## Th3N4 in I-43d
G0W0@r2SCAN (with r2SCAN's spin-orbit coupling added) results
calculated minimum direct band gap (G0W0+SOC): 2.33 eV
calculated energy difference between the lowest direct and fundamental quasiparticle gaps (G₀W₀ including spin–orbit coupling): 0.00 eV

## SmMnGa in Pnma, No. 62
r2SCAN results
mean atomic volume: 21.3 Å3/atom

## ErInO$_3$ in P6$_3$cm, No. 185
r2SCAN results
compression modulus: 166 GPa

## PbBi$_2$S$_4$ in R$\bar{3}$m, No. 166, spin polarization neglected
r2SCAN results
compression modulus: 26 GPa
experiment: PbBi2S4 (galenobismutite, Pnma): bulk modulus = 51 GPa (single crystal, third-order Birch-Murnaghan fit to 20.9 GPa, X-ray diffraction under pressure)

## InAs in Pa-3
r2SCAN+rVV10 results
density ρ: 6.13 g/cm³
atomization energy per atom: 3.11 eV per atom
total DOS at the Fermi energy: 0.005 per eV per atom
experiment: InAs (F-43m): cohesive energy = 3.08 eV per atom (with the zero-point energy taken out); InAs (sphalerite, F-43m): density = 5.668 g/cm³ (300 K, X-ray density)

## LiCuFeSnS4 in I-4
r2SCAN results
mean atomic volume: 20.5 Å3/atom

## LiTlFe$_4$O$_8$ in F$\bar{4}$3m, No. 216
r2SCAN+U results
maximum local magnetic moment: 3.99 μ_B
μ$_{0M}$: 0.00 T
min(E$_{non}$-FM) − E$_{FM}$: -24 meV per magnetic atom

## Zr$_2$OsIrSb$_2$ in P$\bar{4}$m2, No. 115, (101) surface plane
r2SCAN results
specific surface energy: 1.55 J/m2